DFT results

formula, symmetry, case, functional, result, experiment
Li2RbP, "Pmmn, #59", -, DFT-r2SCAN, density 2.31 g/cm³; energy above competing phases -13 meV/atom; cohesive energy 2.47 eV/atom, -
Ag2Mo3O12Se, "P2_1/c, #14", -, DFT-r2SCAN, magnetic moment 0.00 μB per atom, -
LiLaSe2, I41/amd, element: Li, "PBEsol, harmonic", "lowest optical phonon at Γ (negative if imaginary) by PBEsol 57 cm⁻¹; highest phonon at Γ without the LO shift by PBEsol 169 cm⁻¹; lowest phonon among the waves that double the cell (negative if imaginary) by PBEsol 32 cm⁻¹; most imaginary phonon (negative, or 0 if there is none) by PBEsol 0 cm⁻¹; top of the phonon spectrum by PBEsol 252 cm⁻¹; mean phonon frequency by PBEsol 120 cm⁻¹", -
ordered Mg0.5Hg0.5O, "R-3m, #166", -, DFT-HSE06, magnetic moment 0.00 μB per atom, -
TiRu3B, Pm-3m, -, time-dependent r2SCAN, main peak of electron energy loss by TDDFT 25.7 eV, -
Mo2WRb2O10, "P2_12_12_1, #19", -, DFT-HSE06, theoretical band gap 4.50 eV, -
BiCaNa, "P6_3/mmc, #194", -, DFT-r2SCAN, formation energy -0.83 eV per atom, -
C15 Al2Sc, -, -, "r2SCAN, for the best-conducting or the mean polarisation", energy of the lowest plasmon for the best-conducting or the mean polarisation 15.11 eV, -
CoLaSi3, "I4mm, #107", -, anisotropic Eliashberg theory in PBEsol, superconducting temperature by anisotropic Eliashberg theory 0.3 K, -
BeCrO4, I-4, -, DFT-r2SCAN, bulk modulus 12 GPa, -
AgLiTe, "F-43m, #216", -, r2SCAN+rVV10, energy above competing phases 22 meV/atom, -
Al2In2Ba, "P4/nmm, #129", non-spin-polarized, DFT-r2SCAN, density 5.24 g/cm³; cohesive energy 3.19 eV/atom; states at Fermi level 0.222 per eV per atom, -
chalcopyrite zinc germanium arsenide, -, -, r2SCAN+rVV10, density 5.37 g/cm³; energy above competing phases -65 meV/atom; cohesive energy 3.18 eV/atom, density 5.32 g/cm³ (chalcopyrite)
RbYZnS3, Cmcm, -, r2SCAN+rVV10, largest Brillouin figure n⁷p²/ρv 509.8 10⁻⁹ m² s/kg; change of the mean refractive index with pressure 23.91 10⁻³ per GPa; largest stress-optic coefficient 11.11 per TPa; largest acousto-optic figure of merit for longitudinal sound 28.7 10⁻¹⁵ s³/kg, -
Ir3Fe, "P4/mmm, #123", -, DFT-r2SCAN, largest atomic moment 3.05 μB; magnetisation 0.00 T; size of the spin polarisation at Fermi level 0.0 %; lead of parallel spins over the best other order -73 meV per magnetic atom, -
BiKCs2Cl6, "R-3, #148", -, DFT-HSE06, theoretical band gap 4.97 eV, "BiKCs2Cl6 (Fm-3m): optical gap 3.35 eV (powder, diffuse reflectance)"